Computed values

Ni7GaP2 in I4/mmm, (100) surface, 7.2 Å film | HSE06 hybrid DFT (remark: doubtful: it includes the strain energy of another functional's geometry) | E_surf: 1.69 J m⁻²
ordered HfSSe0.5Te0.5 in P1, neutral point defect Li_{i}, 24-atom cell, from the pure elements | MACE-MPA-0 (machine-learned potential) (remark: doubtful: it includes the strain energy of another functional's geometry) | formation energy: -1.51 eV
cerium palladium silicide CePd2Si2 in I4/mmm, (100) surface, 4.1 Å film | HISS | density of states within about 0.2 eV of the Fermi energy: 0.534 states/eV per atom | DOS spin polarization near E_F: -13.21 % | maximum site-projected spin moment: 0.996 μB
K2PdS2 in Cmc21, (010) surface, 22.9 Å film | HISS+SOC | CBM depth below vacuum: 2.30 eV
IrRhZnSn intermetallic in F-43m, (110) surface, 11.0 Å film | r2SCAN meta-GGA | workfunction: 4.91 eV
Pt3TeS5, neutral point defect V_{Pt} (next to 5 S and 1 Te) in a sheet, 27-atom cell, from the pure elements | MACE-MPA-0 (machine-learned potential) | formation energy: 2.53 eV
indium gallium phosphide In6GaP7 in P1, point defect Se_{P} (site 2 of 4), 1 in 14 | r2SCAN meta-GGA | calculated maximum gap around the Fermi energy: 0.903 eV | calculated E_LUMO − E_HOMO: 0.000 eV
zirconium titanium chromium nitride Zr2Ti3CrN6 in P-1, point defect Sc_{Zr}, 1 in 4 | GAM | density of states within about 0.4 eV of the Fermi energy: 0.436 states/eV per atom | DOS spin polarization near E_F: 1.47 % | net spin magnetisation per cell: 3.948 μB | maximum site-projected spin moment: 2.560 μB
Sb2SeTe2 in C2/m | PET-OMAD-S+D3(BJ) (machine-learned potential) | cell volume per atom: 28.1 Å3/atom; vs expt.: Sb2SeTe2 (R-3m): volume 30.32 Å³/atom (302 K, diffraction)
Sc6BiSe3 in P21/m, (100) surface, 10.0 Å film | rMS-RPBEl | workfunction: 2.79 eV
molybdenum nitride Mo2N3 in Cm, (010) surface, 4.3 Å film | HISS | IP: 4.20 eV
rhodium cobalt sulfide RhCo8S8 in I4/mmm, point defect Sn_{Co}, 1 in 16 | GGA-PBEsol | density of states within about 0.4 eV of the Fermi energy: 0.528 states/eV per atom
Ti5Ru7 intermetallic in P-3m1 | r2SCAN meta-GGA | cell volume per atom: 15.3 Å3/atom
CoPd3 intermetallic in R-3m, (11-20) surface, 6.7 Å film | GGA-PBEsol | E_surf: 2.00 J m⁻²
hafnium tin platinum selenide HfSnPtSe6 in Cm, two-dimensional (2D) nanosheet, 1 layer | r²SCAN+D3(BJ) | E_form: -0.70 eV per atom
Mg2GaAl3O8 in R3m, F substituting for O (next to 3 Al and 1 Mg), 1 in 32 | HSE06 hybrid DFT | calculated maximum gap around the Fermi energy: 5.141 eV | calculated E_LUMO − E_HOMO: 0.000 eV